GST124 (R3m), 2D slab, 2 layers
functional: rev-vdW-DF2
remark: doubtful
work function: 5.29 eV

Ni2Al5 (C2/m), (100) surface, 8.9 Å film
functional: DFT (LDA)
work function: 3.99 eV

CuNi₂I₆ (C2/m), 2D slab, 2 layers
functional: WC
remark: not the ground state
work function: 5.26 eV

niobium gallium carbide (P6₃/mmc), (10-10) slab, 10.7 Å film
functional: DFT (LDA)
work function: 4.30 eV

Pb, (0001) film, about 12 Å thick, with In for the outermost Pb
functional: revPBE
work function: 3.73 eV

trinickel disulfide, slab model of the (10-11) surface, about 12 Å thick, with Mg for the outermost Ni
functional: r2SCAN+rVV10
work function: 4.46 eV

WC-type molybdenum mononitride (P-6m2), (11-20) slab, 4.3 Å film
functional: DFT-PBE
work function: 4.09 eV
expt.: MoN (phase not stated): work function = 5.33 eV (capacitor top electrode material)

NbWS₂Se₂ (Cm), 2D slab, 1 layer
functional: PBE+D3(BJ)
remark: doubtful
work function: 5.78 eV

D023 zirconium trialuminide (I4/mmm), (100) slab, 10.0 Å film
functional: BLYP
work function: 3.55 eV
expt.: ZrAl3 (phase not stated): work function = 3.31 eV (1400 K, approximate)

Li5Al4 (P-3m1), (10-10) surface, 11.5 Å film
functional: PBE+D3(BJ)
work function: 3.40 eV

HfNi₂Si₂ (I4/mmm), (100) slab, 3.7 Å film
functional: DFT-r2SCAN
work function: 4.49 eV

4H-niobium diselenide (P-6m2), 2D slab, 1 layer
functional: DFT (LDA)
work function: 5.70 eV
expt.: NbSe2 (P63/mmc): work function = 5.9 eV

O2-type LCO, (11-20) slab, 4.2 Å film
functional: DFT-PBEsol
work function: 4.56 eV
expt.: LiCoO2 (R-3m): work function = 4.36 eV (p-type)

SrPtGe₃ (I4mm), (100) slab, 4.5 Å film
functional: DFT-r2SCAN
work function: 4.09 eV

vanadium nitride (P6₃mc), (11-20) slab, 4.5 Å film
functional: BLYP
work function: 3.37 eV
expt.: VN (Fm-3m): work function = 3.56 eV

hcp silver, (0001) slab, 4.7 Å film
functional: DFT-r2SCAN
remark: doubtful: the k-mesh, or the interpolation on it, may be too coarse
work function: 4.47 eV
expt.: Ag (Fm-3m): work function = 4.26 eV (flagged relatively uncertain, photoemission)

PdNiGeSi (P21/m), (001) surface, 12.0 Å film
functional: DFT-PBE
work function: 4.59 eV

CoCu₂ (P-3m1), (0001) slab, 19.0 Å film
functional: DFT-PBEsol
work function: 5.00 eV

MoIr (P-6m2), (11-20) surface, 8.2 Å film
functional: DFT (LDA)
work function: 4.83 eV

Zr₂CN (R-3m), (11-20) slab, 4.9 Å film
functional: DFT-PBE
work function: 3.34 eV

ordered FeGe₀.₅Si₀.₅ (P2₁), (001) slab, 9.2 Å film
functional: DFT-PBE
work function: 4.53 eV

Pt2Mo-type VNi₂ (Immm), (010) slab, 3.5 Å film
functional: DFT (LDA)
work function: 4.56 eV

ZrCuSi₂ (P4/nmm), (100) slab, 3.7 Å film
functional: DFT-r2SCAN
work function: 4.63 eV

Sc4AlN5 (C2/m), (100) surface, 13.6 Å film
functional: DFT-PBE
work function: 3.24 eV

Pt₂Pd₃ (Immm), (001) slab, 13.9 Å film
functional: DFT-PBEsol
work function: 4.94 eV

molybdenum diselenide, vanadium incorporated on the molybdenum sublattice in a sheet, 14.3% V
functional: DFT (LDA)
work function: 5.78 eV

molybdenum, slab model of the (111) surface, about 13 Å thick, with Au for the outermost Mo
functional: DFT-PBE
work function: 4.71 eV

In₂NSb (R3m), (11-20) slab, 5.8 Å film
functional: DFT-PBEsol
work function: 4.46 eV

VNiSi (F-43m), (110) slab, 7.8 Å film
functional: DFT-PBE
work function: 4.77 eV

molybdenum sulfide selenide, 2D slab
functional: DFT-PBE
work function: 5.35 eV

LaPdRuSn2 (I-4m2), (100) surface, 4.5 Å film
functional: DFT-PBE
work function: 4.05 eV

delta′-niobium nitride (P6₃/mmc), (10-10) slab, 10.3 Å film
functional: DFT-PBEsol
work function: 3.77 eV
expt.: NbN (phase not stated): work function = 3.92 eV